DFT results

At the DFT (PBE) level, InAlSe3 (R-3c) shows a formation energy from the elements of -0.51 eV atom⁻¹.
At the PET-OMAD-S (machine-learned potential) level, Cs3BiSbBr9 (P3m1) (-1.2% uniaxial strain along [1-100]) shows a strain energy per atom of 0.218 meV/atom and a σ (uniaxial, tension positive) of -0.167 GPa.
According to PET-OMAD-S (machine-learned potential), CdMgTe2 (P3m1) has an atomic volume of 33.8 Å3/atom.
At the DFT (PBE) level, InLiS (C2/m) (at 4 GPa) shows an atomic volume of 22.6 Å3/atom.
According to SevenNet-l3i5 (machine-learned potential), KNaMnF4 (I4mm) has a Γ-point frequency of the computational cell's topmost phonon branch of 470.3 cm⁻¹.
At the DFT (LDA) level, LaScO3 (P3m1) shows a theoretical minimum direct energy gap of 3.561 eV. When LaScO3 (Pnma) is measured, the band gap is 6.0 eV (onset of optical conductivity).
According to PBE+D3(BJ), Re2S3Se (R3m) (on the lattice of W2S3Se) has a density of states within about 0.2 eV of the Fermi energy of 0.791 states/eV per atom, a spin polarization P close to the Fermi level of 14.50 % and a largest on-site spin moment of 0.349 μB.
At the HSE06@PBE level, Cs3ZnBr5 (I4/mcm) (-4.5% biaxial strain in the (001) plane, other dimensions held) shows a theoretical minimum direct energy gap of 5.048 eV.
At the PET-OMAD-S (machine-learned potential) level, InB2N3 (Cmc21) (+0.75% biaxial strain in the (100) plane) shows a minimum optical phonon frequency ω_min at the Γ point (imaginary modes negative) of 12.77 cm⁻¹.
According to DFT (PBE), ZnSiN2 (R-3m) (-3% biaxial strain in the (0001) plane, other dimensions held) has a strain energy per atom of 34.11 meV/atom and a half-trace of the in-plane stress tensor (compression negative) of -21.91 GPa.
At the DFT (PBE) level, KNaPdF4 (Fmm2) shows a formation energy from the elements of -2.02 eV atom⁻¹.
At the DFT (PBEsol) level, wurtzite SnC shows a theoretical minimum direct energy gap of 0.973 eV.
At the DFT (LDA) level, IrPdSi2 (Pmn2_1) shows a formation energy from the elements of -0.72 eV atom⁻¹.
At the vdW-DF level, Li2TaNbO6 (C2/m) shows a hole conductivity effective mass (directional harmonic mean) of 1.676 m0.
At the DFT (r2SCAN) level, double perovskite Cs2AgInF6 (Fm-3m) shows a CBM effective mass of 0.45 m0.
According to PET-OMAD-S (machine-learned potential), LuGaYN3 (Imm2) has an atomic volume of 12.3 Å3/atom.
According to DFT (r2SCAN), Fe3SbO4F3 (R32) has a largest on-site spin moment of 3.640 μB.
At the DFT (r2SCAN) level, fluorite CdF2 shows an atomic volume of 13.1 Å3/atom. Measurements on it find a volume of 13.03 Å³/atom (diffraction).
At the DFT (PBE) level, PdS2 (P6_3/mmc) (remark: doubtful: it includes the strain energy of another functional's geometry) shows a total energy with respect to the Pbca structure of 338.3 meV/atom.
According to DFT (PBE), GaP (P6_3mc) (on the lattice of GaAs) has a B0 of 39 GPa. As measured, unstrained GaP (zincblende, F-43m) has a bulk modulus of 87.4 GPa (EXAFS).
According to PBE+D3(BJ), Janus SnSSe has a unit cell dimension a of 3.748 Å, a c of 5.897 Å, a crystal density of 5.316 g/cc and an average distance from each atom to its closest neighbor of 2.640 Å.
According to DFT (PBE), PdFe (P-6m2) has a magnetic moment of 1.57 μB/atom. In experiments on PdFe (disordered fcc, Fm-3m), the saturation moment per atom is 1.5 μB (298 K, atomically disordered).
At the revPBE level, SnSiO4 (P321) shows a theoretical VBM–CBM gap of 2.40 eV.
At the DFT (PBEsol) level, LuPO4 (P21/c) shows an atomic volume of 10.9 Å3/atom. Experiment gives LuPO4 (I41/amd) a volume of 11.40 Å³/atom (diffraction).
At the PET-OMat-S (machine-learned potential) level, In4P2AsSb (C2) shows a B0 of 48 GPa.
At the DFT (PBE) level, Zn3STe2 (C222) (-2.4% biaxial strain in the (001) plane) shows an atomic volume of 26.2 Å3/atom.
At the DFT (PBEsol) level, Ga4Al4N7P (Cm) (-2.4% biaxial strain in the (010) plane) shows a CBM effective mass of 0.24 m0.
At the MACE-MPA-0 (machine-learned potential) level, Au7GeSi (P3m1) shows an atomic volume of 18.0 Å3/atom.
According to PBE+D3(BJ), WMoSe4 (P-6m2) (+3% biaxial strain in the (0001) plane) has a minimum optical phonon frequency ω_min at the Γ point (imaginary modes negative) of 26.61 cm⁻¹.
At the MACE-MPA-0 (machine-learned potential) level, Pb2ZrTiO6 (Pmm2) (-0.5% biaxial strain in the (001) plane) (remark: doubtful: it relaxed to a cell whose proportions differ from the given one's by over 8%) shows a minimum optical phonon frequency ω_min at the Γ point (imaginary modes negative) of 37.91 cm⁻¹.
According to DFT (PBEsol), BeCdNBr (P3m1) (at 5 GPa) has a unit cell dimension a of 3.575 Å, a c of 6.110 Å, a crystal density of 5.288 g/cc, an average distance from each atom to its closest neighbor of 1.884 Å and an avg. NN distance at the Br site (3 neighbors) of 2.381 Å.
At the DFT (LDA) level, GaN (P6_3/mmc) shows a theoretical minimum direct energy gap of 1.663 eV. As measured, GaN (wurtzite, P63mc) has a band gap of 3.4 eV (optical).